Computed values

Within PBEsol, B20 cobalt monosilicide in P213, cubic is found to have a heat of formation of -0.71 eV/atom. As measured, it has a formation enthalpy of -95.9 kJ/mol (298 K).
Within PET-OMat-S (machine-learned potential), Ge5C3 in P-43m is found to have a heat of formation of 0.57 eV/atom.
Within WC, monoclinic Pt6CoIrSi8 in Cm, monoclinic (remark: doubtful: it includes the strain energy of another functional's geometry) is found to have a heat of formation of -0.73 eV/atom.
MnP-type CrP in Pnma was studied in r2SCAN (remark: doubtful: it includes the strain energy of another functional's geometry), where its heat of formation equals -0.41 eV/atom. Measurements on CrP (Pnma) find a formation enthalpy of -124 kJ/mol (give or take 0.044, at 298 K, by chemical transport).